Calculated properties

With hybrid DFT (HSE06), we obtain for the (010) surface of NbP2 (C2/m) (4.9 Å film) (remark: doubtful: it includes the strain energy of another functional's geometry) a surface energy per unit area of 2.07 J/m². Calculations on ordered PbSnSTe0.5Se0.5 (C2/m) with hybrid DFT (HSE06) (remark: doubtful: the cells may differ in a second way, such as a distortion that only some of them made, so their differences needn't come from the stated change) yield a theoretical Eg of 0.27 eV. Calculations on Ru2CoNi2Al5 (P4mm) with DFT (LDA) yield a density of states within about 0.2 eV of the Fermi energy of 0.395 states/eV per atom. With DFT (r2SCAN), we obtain for BaLa2Co (R3m) a theoretical Eg of 0.00 eV. With SevenNet-l3i5+D3(BJ) (machine-learned potential), we obtain for Cs2AgAuCl4F2 (Fmmm) a cell volume per atom of 27.0 Å³ per atom. With hybrid DFT (HSE06), we obtain for Ti2NbRu3(1 0 1) (P4/mmm) (8.7 Å thick layer) a density of states within about 0.2 eV of the Fermi energy of 0.376 states/eV per atom. Calculations on ordered Sn0.375Ge0.625 (P-43m) with DFT (r2SCAN) yield a cell volume per atom of 27.3 Å³ per atom. With DFT (r2SCAN), we obtain for Nb4Mo3Cr(1 1 0) (P4/mmm) (9.0 Å thick layer) an E_vac − EF of 4.47 eV. Calculations on a neutral vacant Zr site (Va_Zr) in ZrTa3C4 (I4/mmm) (simulation box of 32 atoms) with MS-PBEl yield a density of states within about 0.4 eV of the Fermi energy of 0.239 states/eV per atom. With hybrid DFT (HSE06), we obtain for ordered Mg0.25Hg0.5Zn0.25S(11-20) (R3m) (6.0 Å thick layer) a mean NN distance of 2.374 angstrom, a slab thickness between the outermost nuclei of 4.473 angstrom and a shortest interatomic contact of 2.277 angstrom. Calculations on MgZr2N3 (Pnma) with DFT (r2SCAN) yield a density of states within about 0.4 eV of the Fermi energy of 0.164 states/eV per atom. Calculations on Hf3Ni4As4 (P1) with DFT (r2SCAN) yield a density of states within about 0.4 eV of the Fermi energy of 0.318 states/eV per atom. With HSE12s, we obtain for Cu substituting for Ir in ZrIrRhIn (I-4m2) (1 in 8) a density of states within about 0.4 eV of the Fermi energy of 0.272 states/eV per atom. Calculations on CdInSbS(11-20) (R3m) (4.4 Å thick layer) with HSEsol (remark: doubtful: it includes the strain energy of another functional's geometry) yield a surface energy per unit area of 0.31 J/m². Calculations on Lu substituting for Sc in YScIn2N4 (C2/m) (1 in 4) with vdW-DF-cx yield a theoretical max. energy gap near EF of 1.047 eV and a theoretical E_LUMO − E_HOMO of 1.047 eV. Calculations on a Ni atom occupying an Ir lattice site (Ni_Ir) in NaPbIrH6 (F-43m) (1 out of 4) with B3PW91 (remark: doubtful: the run may have ended in a false, metastable or unconverged electronic or spin state) yield a theoretical max. energy gap near EF of 1.998 eV, a net μ_spin per cell of 0.250 μ_B and a maximum atom-resolved spin moment of 0.121 μ_B. Calculations on InGaTe3 (Cmc21) with DFT (r2SCAN) (remark: doubtful) yield an extinction coefficient κ (λ = 193 nm) of 2.298. In experiments on MgSnN2 (alloy, Fm-3m), the band gap is 2.3 eV. Calculations on MgSnN2 (Pna21) with HISS yield a theoretical smallest direct gap of 3.073 eV. With HISS, we obtain for Cs2Tl3Cl5(1 0 0) (C2/m) (13.3 Å thick layer) an electron affinity (EA) of 1.82 eV. With WC, we obtain for a Zn atom occupying an Al lattice site (Zn_Al) (site 2 of 3) in ordered In0.25Al0.75P (Pm) (1 out of 12) (remark: doubtful: it includes the strain energy of another functional's geometry) a substitution energy of 1.46 eV. Calculations on LaZrTe3(0 0 1) (C2/m) (9.4 Å thick layer) with DFT (r2SCAN) yield a surface energy per unit area of 0.25 J/m². With DFT (PBEsol), we obtain for a Ta atom occupying a Sc lattice site (Ta_Sc) in LaSc2In3 (P4/mmm) (1 out of 8) a cell parameter a of 3.557 angstrom, a lattice constant c of 11.26 angstrom, a mean dopant–neighbour distance over the 14 closest atoms of 3.245 angstrom and a volumetric strain based on volume per atom of -1.375 %. Calculations on a (11-20) slab of FrLuS2 (thickness ≈ 8 Å, indices referred to the ordered cell) with hybrid DFT (HSE06) yield a valence band maximum below the vacuum level of 4.74 eV. With hybrid DFT (HSE06), we obtain for Ti2VFe(1 1 0) (P4/mmm) (8.3 Å thick layer) (remark: doubtful: it includes the strain energy of another functional's geometry) a surface energy per unit area of 2.47 J/m². Calculations on a neutral F vacancy (next to 2 Pt) in Pt2PdF9 (P321) (36-atom cell) with hybrid DFT (HSE06) (remark: doubtful: the run may have ended in a false, metastable or unconverged electronic or spin state) yield a density of states within about 0.4 eV of the Fermi energy of 0.147 states/eV per atom. Calculations on Rh4Ni3Ge(1 0 0) (I4/mmm) (5.7 Å thick layer) with vdW-DF-C09 yield an E_vac − EF of 4.96 eV. With DFT (LDA), we obtain for an Ir atom occupying a Co lattice site (Ir_Co) (site 4 of 5) in Co5Pt7 (Cm) (1 out of 15) a density of states within about 0.4 eV of the Fermi energy of 1.236 states/eV per atom, a spin polarization near the Fermi level of -34.68 %, a net μ_spin per cell of 30.97 μ_B and a maximum atom-resolved spin moment of 1.834 μ_B. Calculations on a B atom occupying a C lattice site (B_C) (site 2 of 2) in Si8C7Ge (F-43m) (1 out of 28) with DFT (r2SCAN) yield a substitution energy of 0.98 eV. With DFT (r2SCAN), we obtain for Ta substituting for Cu in stannite Cu2ZnGeSe4 (I-42m) (1 in 8) a cell parameter a of 5.643 angstrom, a lattice constant c of 11.39 angstrom, a mean dopant–neighbour distance over the 4 closest atoms of 2.446 angstrom and a volumetric strain based on volume per atom of 4.137 %. With DFT (r2SCAN), we obtain for the (10-10) surface of BaSr (P-3m1) (7.4 Å film) a surface energy per unit area of 0.35 J/m². With hybrid DFT (HSE06), we obtain for SrCuP (P-6m2) (remark: doubtful: it includes the strain energy of another functional's geometry) a ΔEf of -0.90 eV per atom. With DFT (PBEsol), we obtain for CdZnTe2 (Cm) a directionally averaged hole effective mass (harmonic mean) of 0.195 mₑ.